| compound | symmetry | system | lab value | theory | remark | ω_max(Γ) [cm^-1] |
|---|---|---|---|---|---|---|
| YVO4 | I41/amd | +4.5% shear strain between [001] and [100] | unstrained YVO4 (I41/amd): highest zone-centre phonon 891 cm⁻¹ (powder, FT-Raman) | HSE06 | without LO-TO splitting | 942 |